Computed values

According to PBEsol, trigonal VTi2SiC4 (P3m1) has an average volume per atom of 11.8 A^3/atom.
At the rev-vdW-DF2 level, C2HgN2O2 (C2/m) shows an average volume per atom of 15.1 A^3/atom.
When TaB2 (P6/mmm) is measured, the volume is 8.98 Å³/atom (diffraction). At the r2SCAN level, AlB2-type TaB2 (P6/mmm) shows an average volume per atom of 9.1 A^3/atom.
At the TM level, LuNbCo4 (F-43m) shows an average volume per atom of 13.0 A^3/atom.
According to PET-OMat-S (machine-learned potential), tetragonal CeCu2Sn2 (I4/mmm) has an average volume per atom of 21.6 A^3/atom.
At the LDA level, Bi2SbTe4 (Imma) shows an average volume per atom of 33.8 A^3/atom.
At the r2SCAN level, Ru2CuAl6 (C2/c) shows an average volume per atom of 16.4 A^3/atom.
In the lab, PbNb2O6 (R3m) shows a volume of 13.62 Å³/atom (diffraction). According to r2SCAN, PbNb2O6 (Pmma) has an average volume per atom of 14.3 A^3/atom.
Experimentally, Nb (Im-3m) has a volume of 17.98 Å³/atom (diffraction). At the GFN1-xTB (tight binding) level, Nb (Im-3m) shows an average volume per atom of 19.1 A^3/atom.
According to PBEsol, orthorhombic Ti5Pt (Cmmm) (uniaxial strain ∥ [010]: +3%) has an average volume per atom of 16.0 A^3/atom.
At the LDA level, NiPt3S4 (Fmmm) shows an average volume per atom of 17.3 A^3/atom.
According to HSE06, monoclinic LuS2 (C2/m) has an average volume per atom of 21.8 A^3/atom.
According to SevenNet-0 (machine-learned potential), monoclinic MgHg2S3 (Cc) has an average volume per atom of 25.7 A^3/atom.
At the r2SCAN level, Cd4SSe2Te (Amm2) shows an average volume per atom of 29.5 A^3/atom.
According to r2SCAN, monoclinic PdHgCu3 (C2/c) has an average volume per atom of 13.9 A^3/atom.
At the PBEsol level, monoclinic TiFeB2 (P2_1/c) shows an average volume per atom of 9.0 A^3/atom.